DFT results

* Ti6ZnAlC2 [P4/mmm]: GGA-PBEsol atomic volume 14.1 Å^3/atom
* tetragonal TaGeSi [I4mm, #107]: PET-OMAD-S (machine-learned potential) atomic volume 15.2 Å^3/atom
* monoclinic Cd₂HgZnSe₄ [Cm, #8]: GGA-PBE atomic volume 28.3 Å^3/atom
* thiospinel zinc thiochromite, -0.8% biaxial strain in the (001) plane: GGA-PBE atomic volume 17.9 Å^3/atom; vs experiment: unstrained ZnCr2S4 (Fd-3m): volume = 17.72 Å³/atom (diffraction)